First-principles data

Crystal	Symmetry	Case	Method	Remark	Result	expt.
Nb4GaC2P	P-6m2	-	HISS	-	DOS within ~0.2 eV of E_F 0.292 states/eV per atom	-
SrO2	Immm, no. 71	in the CaO2 lattice	optB88-vdW	without LO-TO splitting	highest optical phonon frequency at Γ 885 cm^-1	unstrained SrO2 (I4/mmm): highest zone-centre phonon 865 cm⁻¹ (powder, Raman)
BiBa2Rb2Sb	P-4m2, no. 115	-	PBE0	without LO-TO splitting	highest optical phonon frequency at Γ 110 cm^-1	-
PtK2F6	Fm-3m, no. 225	-	TASK	-	average electron effective mass 3.39 m0	-
TaW3	Pm-3n, no. 223	-	HSE12s	doubtful	DOS within ~0.2 eV of E_F 0.644 states/eV per atom	-
Ti2Nb	Fd-3m, no. 227	-	PBEsol	doubtful: two programs disagree under PBEsol	net magnetization 0.37 μB/atom	-
PbGeSi8	R3m	-	HSE06	-	calculated energy gap 0.00 eV	-
HgCd2Se2Te	Cm, no. 8	-	HSE06	-	calculated energy gap 0.77 eV	-
Zn3Zr	Pm-3m, no. 221	-	r2SCAN	-	cell parameter a 4.034 Å; volumetric mass density 7.270 g/cm³; average distance from each atom to its closest neighbor 2.852 Å	-
CdZnSi2As4	I-4	-	PBEsol	-	calculated E_g (direct) 0.833 eV	-
ZrSSe	P63mc, no. 186	-	PET-OMAD-S+D3(BJ) (machine-learned potential)	-	cell volume per atom 21.8 Å3/atom	-
SnGe4	R3m	-	LDA	-	DOS within ~0.2 eV of E_F 0.037 states/eV per atom	-